PbZnO2 (P3121) by DFT-r2SCAN => volume 16 Å³/atom
Er3Zn4Si4 (Immm) by DFT-r2SCAN => volume 18 Å³/atom
SrLa2Ni2B2ON2 (I4/mmm) by r2SCAN+rVV10 => volume 14 Å³/atom
RbAl7O2N6 (Pnma) by r2SCAN+rVV10 => volume 11 Å³/atom
Mg2Pt3B (P4332) by DFT-r2SCAN => volume 14 Å³/atom
HfZrSe4 (P2/m) by r2SCAN+rVV10 => volume 25 Å³/atom
W18C19 (P-6) by DFT-r2SCAN => volume 11 Å³/atom
barium tellurite (P21/m) by DFT-r2SCAN => volume 19 Å³/atom; vs lab value: volume 18.76 Å³/atom (diffraction)
silver tantalate (R-3c) by DFT-PBEsol => volume 12 Å³/atom; vs lab value: AgTaO3 (R3c): volume 12.10 Å³/atom (diffraction)
magnesium germanium phosphide (I-42d) by DFT-HSE06 => volume 22 Å³/atom
HgCdP4 (F222) by r2SCAN+rVV10 => volume 22 Å³/atom
tin monosulfide (P213), spin polarisation off by r2SCAN+rVV10 => volume 27 Å³/atom; vs lab value: SnS (Pnma): volume 24.19 Å³/atom (diffraction)